cubic SrHfO3
functional: PET-OMat-S (machine-learned potential)
average volume per atom: 14.2 A^3/atom

Pb3Zr2SnO9 (P4/mmm), at 3 GPa
functional: PET-OMat-S (machine-learned potential)
average volume per atom: 14.2 A^3/atom

Na6InAuS4 (R-3)
functional: PBEsol
average volume per atom: 24.6 A^3/atom

AsNbO4 (Pnna)
functional: SevenNet-0 (machine-learned potential)
average volume per atom: 14.3 A^3/atom

Pb2STe (R-3m)
functional: SCAN
average volume per atom: 30.1 A^3/atom

Li2TaNbO6 (R3), +2% biaxial strain in the (0001) plane
functional: SevenNet-l3i5+D3(BJ) (machine-learned potential)
average volume per atom: 11.0 A^3/atom

Ta2O5 (Pmmn)
functional: WC
average volume per atom: 13.8 A^3/atom
observed: Ta2O5 (Pmmm): volume 12.73 Å³/atom (diffraction)

HfNbO4 (I41/amd)
functional: PBE
average volume per atom: 10.7 A^3/atom

ordered LiCl0.5I0.5 (P4mm)
functional: rev-vdW-DF2
average volume per atom: 24.1 A^3/atom

LiTi3O4 (Cmmm), at 20 GPa
functional: r2SCAN
average volume per atom: 8.4 A^3/atom

Sr3PBi (Pm-3m)
functional: PBEsol+D3(BJ)
average volume per atom: 35.5 A^3/atom

SnGeO3 (C2/m), +1.5% biaxial strain in the (001) plane
functional: r²SCAN+rVV10
average volume per atom: 13.7 A^3/atom

Ga2AlSb3 (I-4m2)
functional: r²SCAN+D3(BJ)
average volume per atom: 28.5 A^3/atom

ordered Ta0.5Nb0.5C (Pmma)
functional: PET-OMat-S (machine-learned potential)
average volume per atom: 13.3 A^3/atom

Ga3As2Sb (Cm)
functional: PBEsol
average volume per atom: 24.5 A^3/atom

ordered Hf0.25Ti0.75Se2 (P-43m)
functional: PET-OMAD-S (machine-learned potential)
average volume per atom: 21.1 A^3/atom

CuO (Cmc21)
functional: PBE
average volume per atom: 11.6 A^3/atom
observed: CuO (C2/c): volume 10.13 Å³/atom (diffraction)

cubic perovskite SrNbO3, -0.75% biaxial strain in the (110) plane
functional: PET-OMat-S (machine-learned potential)
average volume per atom: 13.6 A^3/atom
observed: unstrained SrNbO3 (Pnma): volume 13.07 Å³/atom (diffraction)

CuSiSb2 (P4/mmm), at 6 GPa
functional: PBEsol
average volume per atom: 18.3 A^3/atom

CdSnO3 (C2/m), +0.8% biaxial strain in the (100) plane
functional: MACE-MPA-0 (machine-learned potential)
average volume per atom: 14.2 A^3/atom

ordered Si0.5Sn0.5 (Imm2)
functional: PBEsol
average volume per atom: 26.8 A^3/atom

Ru2Cu (P4/mmm)
functional: PBE
average volume per atom: 15.6 A^3/atom

10H-ZnS (P63mc), -1.6% biaxial strain in the (10-10) plane
functional: Stillinger-Weber (force field)
average volume per atom: 19.5 A^3/atom
observed: unstrained ZnS (10-layer polytype, P63mc): volume 19.76 Å³/atom (diffraction)

BeLa2Sb2Te (P-6m2), at 3 GPa
functional: r²SCAN+SOC
average volume per atom: 36.2 A^3/atom

PbSiPAs (R3m)
functional: LDA
average volume per atom: 26.6 A^3/atom

ordered GaP0.5As0.5 (Pmn21), +1% biaxial strain in the (001) plane
functional: PBEsol
average volume per atom: 21.6 A^3/atom

In4P3As (Pm)
functional: WC
average volume per atom: 26.4 A^3/atom

TiNiSi2 (P4/mmm)
functional: r2SCAN
average volume per atom: 12.5 A^3/atom

NbN (P63mc), at 3 GPa
functional: PBEsol
average volume per atom: 12.6 A^3/atom
observed: NbN (Fm-3m) at ambient pressure: volume 10.47 Å³/atom (diffraction)

CsRbPdBr5F (Imm2)
functional: r2SCAN
average volume per atom: 32.0 A^3/atom

Sr2TiRuO6 (P4/mbm), -2% biaxial strain in the (001) plane
functional: PBE
average volume per atom: 12.0 A^3/atom

ThCr2Si2-type KNi2Se2, at 3 GPa
functional: PBE
average volume per atom: 19.2 A^3/atom
observed: KNi2Se2 (I4/mmm) at ambient pressure: volume 20.49 Å³/atom (diffraction)